Computed values

In experiments on InGaP2 (alloy, F-43m), the highest zone-centre phonon is 372 cm⁻¹ (infrared transmission). Within GFN1-xTB (tight binding), InGaP2 (R3m) (remark: without LO-TO splitting) is found to have a maximum zone-center phonon frequency (no LO-TO splitting) of 370 cm⁻¹. Within DFT (r2SCAN), SnGeO4 (I-4m2) (-1% biaxial strain in the (001) plane) (remark: without LO-TO splitting) is found to have a maximum zone-center phonon frequency (no LO-TO splitting) of 841 cm⁻¹. Within PET-MAD-S 1.6 (machine-learned potential), Cu3Au-type PdCu3 (pressurized to 4.5 GPa) (remark: without LO-TO splitting) is found to have a maximum zone-center phonon frequency (no LO-TO splitting) of 256 cm⁻¹. tetragonal NOIF4 (I4cm, tetragonal) (pressurized to 3 GPa) was studied in HSE06+D3 (remark: without LO-TO splitting), where its maximum zone-center phonon frequency (no LO-TO splitting) equals 2470 cm⁻¹. monoclinic InGaAl2N4 (Cm, monoclinic) was studied in DFT (PBEsol) (remark: without LO-TO splitting), where its maximum zone-center phonon frequency (no LO-TO splitting) equals 735 cm⁻¹. rhombohedral Sn3SiO8 (R-3, rhombohedral) was studied in DFT (r2SCAN) (remark: without LO-TO splitting), where its maximum zone-center phonon frequency (no LO-TO splitting) equals 732 cm⁻¹. monoclinic Pb2S3 (C2/m, monoclinic) was studied in r²SCAN+rVV10 (remark: without LO-TO splitting), where its maximum zone-center phonon frequency (no LO-TO splitting) equals 474 cm⁻¹. tetragonal Hf2CuSn (P4/mmm, tetragonal) was studied in optPBE-vdW (remark: without LO-TO splitting), where its maximum zone-center phonon frequency (no LO-TO splitting) equals 188 cm⁻¹. hexagonal KYO2 (P6_3/mmc, hexagonal) was studied in DFT (PBEsol) (remark: without LO-TO splitting), where its maximum zone-center phonon frequency (no LO-TO splitting) equals 507 cm⁻¹. tetragonal cadmium chloride (P4_2/mnm, tetragonal) was studied in DFT (PBEsol) (remark: without LO-TO splitting), where its maximum zone-center phonon frequency (no LO-TO splitting) equals 280 cm⁻¹. Within DFT (r2SCAN), D022 VPt3 (I4/mmm, tetragonal) ((100) in-plane biaxial strain of +2%) (remark: without LO-TO splitting) is found to have a maximum zone-center phonon frequency (no LO-TO splitting) of 180 cm⁻¹. Within DFT (r2SCAN), Ba3Sb2O8 (R-3m) (remark: without LO-TO splitting) is found to have a maximum zone-center phonon frequency (no LO-TO splitting) of 773 cm⁻¹. When unstrained CaO (Fm-3m) is measured, the highest zone-centre phonon is 311 cm⁻¹. rocksalt calcium oxide (ε_biax = +2% in the (110) plane, all other strains zero) was studied in BLYP+D3 (remark: without LO-TO splitting), where its maximum zone-center phonon frequency (no LO-TO splitting) equals 269 cm⁻¹. Within DFT (r2SCAN), rhombohedral CaCu4As2 (R-3m, rhombohedral) ([0001], [1-100] shear strain component = +4.5%) (remark: without LO-TO splitting) is found to have a maximum zone-center phonon frequency (no LO-TO splitting) of 225 cm⁻¹. trigonal KAgZrF6 (P312, trigonal) (pressurized to 5 GPa) was studied in DFT (PBEsol) (remark: without LO-TO splitting), where its maximum zone-center phonon frequency (no LO-TO splitting) equals 583 cm⁻¹. Within PET-OMat-S (machine-learned potential), CuNiSb (P4/nmm) (remark: without LO-TO splitting) is found to have a maximum zone-center phonon frequency (no LO-TO splitting) of 222 cm⁻¹. Heusler MnPd2In (pressurized to 5 GPa) was studied in DFT (r2SCAN) (remark: without LO-TO splitting), where its maximum zone-center phonon frequency (no LO-TO splitting) equals 198 cm⁻¹. CaS2 (C2/c) was studied in r²SCAN+D3(BJ)-ATM (remark: without LO-TO splitting), where its maximum zone-center phonon frequency (no LO-TO splitting) equals 455 cm⁻¹. MgSc2Pd3 (P4/mmm) (+3.6% uniaxial strain along [110], other dimensions held) was studied in DFT (PBEsol) (remark: without LO-TO splitting), where its maximum zone-center phonon frequency (no LO-TO splitting) equals 271 cm⁻¹. MgCd3O4 (P-43m) (-1.5% uniaxial strain along [110]) was studied in DFT (r2SCAN) (remark: without LO-TO splitting), where its maximum zone-center phonon frequency (no LO-TO splitting) equals 507 cm⁻¹. Within DFT (PBEsol), tetragonal ZrCoGe (P4/nmm, tetragonal) (remark: without LO-TO splitting) is found to have a maximum zone-center phonon frequency (no LO-TO splitting) of 297 cm⁻¹. trigonal CaNi2InZn2 (P-3m1, trigonal) was studied in vdW-DF2 (remark: without LO-TO splitting), where its maximum zone-center phonon frequency (no LO-TO splitting) equals 182 cm⁻¹. rhombohedral InGa4Sb5 (R3m, rhombohedral) ((0001) in-plane biaxial strain of -1.2%) was studied in CHGNet 0.3.0 (machine-learned potential) (remark: without LO-TO splitting), where its maximum zone-center phonon frequency (no LO-TO splitting) equals 142 cm⁻¹. orthorhombic W3VCN (Imm2, orthorhombic) ((010) in-plane biaxial strain of +3%) was studied in DFT (PBEsol) (remark: without LO-TO splitting), where its maximum zone-center phonon frequency (no LO-TO splitting) equals 691 cm⁻¹.